Simulation summary

Calculations on the (100) face of ZnLaPO (P4/nmm) (thickness t = 12.0 Å) with BEEF-vdW yield an ionisation energy of 4.11 eV.

With PET-OMat-S (machine-learned potential), we obtain for the (001) face of intermetallic La8PdSn2 (C2/m) (thickness t = 6.4 Å) a surface energy per unit area of 0.71 J/m^2.

With r2SCAN, we obtain for the (010) face of NaNiO2 (sodium nickel oxide) (P2_1/c) (thickness t = 6.0 Å) a maximum spin magnetic moment on a single atom of 1.502 Bohr magnetons.

Calculations on the (11-20) surface of MgCuAs (P3m1) (8.2 Å film) with r2SCAN yield a theoretical bandgap energy of 0.29 eV.

With AM05, we obtain for the (100) face of VRb2Cl3F (Immm) (thickness t = 4.2 Å) (remark: not the ground state) a conduction band minimum below the vacuum level of 2.06 eV.

With r2SCAN, we obtain for Sr2Pd3Au3Ga2 (C2/m) (remark: doubtful) an absorption index k at 589 nm of 3.537.

With PET-OMat-S (machine-learned potential), we obtain for intermetallic LaRh2NiGa4 (R-3m) a minimum optical phonon frequency ω_min at the Γ point (imaginary modes negative) of 75.07 cm^-1.

Calculations on the (110) face of chalcopyrite AlGaAs2 (thickness t = 6.0 Å) with HISS+SOC yield a theoretical bandgap energy of 1.12 eV.

With N12, we obtain for the (010) face of intermetallic CrRu2 (Pnma) (thickness t = 8.0 Å) a DOS within ~0.2 eV of E_F of 1.136 states/eV per atom.

Calculations on intermetallic Co2Ag3Cu (P3m1) with EAM (force field) yield a cell volume per atom of 14.5 Å³ per atom.

Experimentally, BiCuOS0.5Se0.5 (alloy, P4/nmm) has a band gap of 0.89 eV (infrared diffuse reflectance). Calculations on Bi2Cu2O2SSe (P4mm) with HSE06+D3(BJ) yield a theoretical bandgap energy of 1.33 eV.

With PBEsol, we obtain for a neutral missing nickel atom in intermetallic WPt6Ni (P4/mmm) (32-atom host supercell) a mean outward displacement of first-shell atoms from the defect site of -0.008 angstrom and a maximum host-atom displacement of 0.038 angstrom.

With rMS-RPBEl, we obtain for BaSrRu2O6 (P63/mmc) (remark: doubtful: it includes the strain energy of another functional's geometry) a ΔH_mix relative to BaRuO3 (P63/mmc) and SrRuO3 (P63/mmc) of 5.542 meV per atom.

Calculations on the (11-20) face of YScCu2O4 (yttrium scandium copper oxide) (P-3m1) (thickness t = 5.0 Å) with r²SCAN+rVV10 yield a conduction band minimum below the vacuum level of 1.83 eV.

With HSE06, we obtain for a neutral scandium antisite on the lithium site in intermetallic LiScPdSn (F-43m) (32-site supercell, all Δμ = 0 relative to the elemental phases) (remark: doubtful: it includes the strain energy of another functional's geometry) a formation enthalpy of 1.81 eV.

Calculations on Ga2Cd2Ag2TeSe5 (P1) with PBEsol yield a ΔH_mix relative to AgCdGaTe3 (Cc) and AgCdGaSe3 (Cc) of -0.786 meV per atom.

Calculations on selenium incorporated on the bromine sublattice (2-fold site) in TlPbBr3 (thallium lead bromide) (Cmcm) (1 of 18 replaced) with PBEsol yield a total magnetic moment per cell of 1 Bohr magnetons and a maximum spin magnetic moment on a single atom of 0.427 Bohr magnetons.

With PBEsol, we obtain for a neutral O vacancy (site 2 of 4) in Sr3NbTi2O9 (Cmmm) (30-atom cell, from the pure elements) a formation enthalpy of 5.96 eV.

With MACE-MPA-0 (machine-learned potential), we obtain for the (010) surface of TiW2AgAl5 (Fmm2) (20.2 Å film) a surface energy per unit area of 2.05 J/m^2.

With r²SCAN+rVV10, we obtain for silicon incorporated on the aluminum sublattice (site 1 of 2) in Ga4Al3Sb7 (gallium aluminum antimonide) (P1) (1 of 6 replaced) (remark: doubtful) a substitution energy E_sub of 1.71 eV.

Calculations on a neutral missing titanium atom in Hf2ZrTi2S10 (hafnium zirconium titanium sulfide) (P-3m1) (45-atom host supercell) with HSE06+D3(BJ) yield a theoretical maximum gap around the Fermi energy of 1.202 eV and a theoretical energy of the lowest unoccupied state relative to the highest occupied state of 1.202 eV.

Calculations on intermetallic UFe8Al4 (C2/m) with rMS-RPBEl (remark: doubtful) yield a DOS within ~0.4 eV of E_F of 0.902 states/eV per atom, a spin polarization P close to the Fermi level of -29.47 % and a maximum spin magnetic moment on a single atom of 2.060 Bohr magnetons.

With r2SCAN, we obtain for the (001) face of YNiGe2 (yttrium nickel germanide) (Cmcm) (thickness t = 4.1 Å) a mean nearest-neighbour (NN) spacing of 2.519 angstrom, a film thickness measured between the outermost atomic centers of 2.223 angstrom and a shortest interatomic distance of 2.376 angstrom.

With HSE06, we obtain for a neutral Sb interstitial in In2Ga6As3Sb5 (Fmm2) (32-atom cell, from the pure elements) (remark: doubtful: it includes the strain energy of another functional's geometry) a formation enthalpy of 3.52 eV.

With LDA, we obtain for selenium incorporated on the chlorine sublattice in LiAgCl2 (lithium silver chloride) (I-42d) (1 of 16 replaced) (remark: doubtful: it includes the strain energy of another functional's geometry) a substitution energy E_sub of 2.14 eV.

Calculations on an isolated sheet of La2GeI2 (P-3m1) (2L) with r²SCAN+rVV10 yield a conduction band minimum below the vacuum level of 4.48 eV.

Calculations on Co substituting for Ni in BaSrNiMoO6 (F-43m) (1 in 4) with PBEsol (remark: doubtful) yield a total magnetic moment per cell of 6.97 Bohr magnetons and a maximum spin magnetic moment on a single atom of 1.557 Bohr magnetons.

Calculations on In2Ga3AlAs6 (indium gallium aluminum arsenide) (P2) with r2SCAN yield a unit-cell parameter a of 5.811 angstrom, a b-axis lattice constant of 5.836 angstrom and a lattice parameter c of 9.166 angstrom.

With r2SCAN, we obtain for gallium incorporated on the antimony sublattice (4-fold site) in Sr2Ir4InSb3 (strontium iridium indium antimonide) (C222) (1 of 9 replaced) a DOS within ~0.4 eV of E_F of 0.526 states/eV per atom.

With HSE06, we obtain for copper incorporated on the silver sublattice in AgBiF5 (silver bismuth fluoride) (C2/c) (1 of 4 replaced) (remark: doubtful: the cells may be in different spin or electronic states, so their differences needn't come from the stated change) a DOS within ~0.4 eV of E_F of 0.000 states/eV per atom.

With PBEsol, we obtain for a slab cut parallel to the (100) plane of YbAu2Si2 (ytterbium gold silicide) (approx. thickness 11 Å, Pt instead of the outermost Au) (remark: doubtful) a DOS within ~0.2 eV of E_F of 1.363 states/eV per atom.

Calculations on Bi3SbS2Te4 (Pm) with PET-OMAD-S+D3(BJ) (machine-learned potential) (remark: without LO-TO splitting) yield an ω_max(Γ) of 223 cm^-1.